First-principles data

r²SCAN+SOC gives Li3Lu2ScPt3Sn3 [Imm2] a computed smallest valence-to-conduction band gap at the same k-point of 0.922 eV.

HSE06+D3(BJ) gives phosphorus [Amm2] (+2% biaxial strain in the (001) plane) a computed smallest valence-to-conduction band gap at the same k-point of 1.702 eV. In the lab, unstrained P (black phosphorus (orthorhombic), Cmce) shows a band gap of 0.33 eV (4.4 K, scanning tunneling spectroscopy).